DFT results

[r2SCAN+rVV10] BeC2CaO6 [C2]: D_calc = 2.78 g/cc, energy relative to the most stable decomposition products = 39 meV/atom, cohesive energy Ec = 6.11 eV per atom
[r2SCAN+U] Sr2Fe2F10·H2O [Cmce]: net magnetic moment μ = 0.00 Bohr magnetons per atom
[r2SCAN] RhGa3 [P42/mnm]: spin polarization P of the electric current (P < 0 for minority spin) = 0.0 %, min. plasma freq. over all directions = 1.53 eV, maximum plasma frequency over all directions = 2.25 eV, electron mean free path–resistivity product λρ_0 = 60.0 10⁻¹⁶ Ω m², resistivity–mean free path product along the most favorable axis = 39.6 10⁻¹⁶ Ω m², worst-axis ρλ product = 80.9 10⁻¹⁶ Ω m²
[PBEsol, from the optical spectrum] Ca2N [R-3m], wavelength: 1550, thickness: 10: Drude plasma frequency = 2.69 eV [experiment: plasma energy 2.78 eV (Drude-Lorentz fit to reflectivity)]
[r2SCAN+rVV10] Cl4Dy2MgO2 [P-3m1] (remark: 4f moments left out): net magnetic moment μ = 0.00 Bohr magnetons per atom
[a fit to the RPA's screening (on r2SCAN's bands)] Br4CdI2In4 [P4/mnc]: inverse screening length = 1.15 Å⁻¹
[r2SCAN+rVV10] Li2B5N5(BH4)2 [P1]: D_calc = 1.43 g/cc, energy relative to the most stable decomposition products = 25 meV/atom, cohesive energy Ec = 4.91 eV per atom
[r2SCAN] Ge5Pt4Zn3 [P-43m]: D_calc = 10.55 g/cc, energy relative to the most stable decomposition products = 29 meV/atom, cohesive energy Ec = 4.25 eV per atom, density of states at the Fermi energy = 0.37 per eV per atom
[r2SCAN] CsO6TaW [Ima2], no spin: average volume per atom = 15.7 A^3/atom
[HSE06] AsClHg2 [Pmma]: calculated band gap = 1.22 eV
[r2SCAN] F10Na4Sn3 [C2/c]: D_calc = 3.62 g/cc, energy relative to the most stable decomposition products = -9 meV/atom, cohesive energy Ec = 4.05 eV per atom [experiment: density 3.42 g/cm³ (single crystal, X-ray diffraction)]
[r2SCAN] CdF3Na [R-3]: formation energy from the elements = -2.64 eV per atom